DFT results

## δ1-MoN, (11$\bar{2}$0) slab, 10.0 Å film
rev-vdW-DF2 results
density of states within about 0.2 eV of the Fermi level: 0.573 states/eV per atom

## Pt$_{2}$CoFe$_{9}$ [P2/m, monoclinic], manganese substitutional on iron (site 4 of 6), 11.1% Mn
GGA-PBEsol results
lattice constant a: 5.022 Å
lattice constant b: 4.077 Å
lattice constant c: 7.105 Å
mean distance from the doped site to its 14 nearest neighbours: 2.704 Å
change in volume per atom: 0.531 %

## FeB [Pnma, orthorhombic]
GGA-PBE results
density of states within about 0.2 eV of the Fermi level: 0.777 states/eV per atom
spin polarisation near the Fermi level: -75.60 %
largest spin moment on one atom: 1.183 μB
measured: ordered moment 1.1 μB (for Fe, 4 K, magnetisation)

## ordered Zr$_{0.5}$Ti$_{0.5}$Sn [Pmn2$_{1}$, orthorhombic], (100) slab, 4.2 Å film
GGA-PBEsol results
mean distance to the nearest neighbour: 2.807 Å
distance between the film's outermost nuclei: 2.882 Å
shortest distance between two atoms: 2.749 Å

## Pt$_{2}$TiTe$_{2}$Se$_{4}$, free-standing 2D crystal
GGA-PBEsol results
remark: doubtful: the gap is so narrow that the bands may be inverted
hole mass (harmonic mean over directions): 0.457 m_e

## NiAs-type MgTe, (10$\bar{1}$0) slab, 14.5 Å film
DFT-LDA results
electron affinity: 5.07 eV

## ordered Ge$_{0.5}$Si$_{2.5}$N$_{4}$ [I$\bar{4}$, tetragonal], aluminum substitutional on silicon (site 2 of 2), 10% Al
GGA-PBEsol results
net spin moment of the cell: 0.999 μB
largest spin moment on one atom: 0.062 μB

## MnP [Pnma, orthorhombic], (100) slab, 5.1 Å film
RPBE results
remark: doubtful: it includes the strain energy of another functional's geometry
surface energy: 2.07 J/m²

## ordered Mg$_{0.5}$Hg$_{0.5}$Se [P3m1, trigonal], (11$\bar{2}$0) slab, 8.5 Å film
DFT-LDA results
surface energy: 0.38 J/m²

## ScNbSi4 [I4/mmm], W substituting for Nb, 1 in 4
GGA-PBEsol results
substitution energy: 1.46 eV

## ZrSiC2 [P63mc]
GGA-PBEsol results
mean electron mass: 0.45 electron masses

## TiTaO4 [Cmmm]
MACE-MPA-0 (machine-learned potential) results
volume: 11.4 Å³ per atom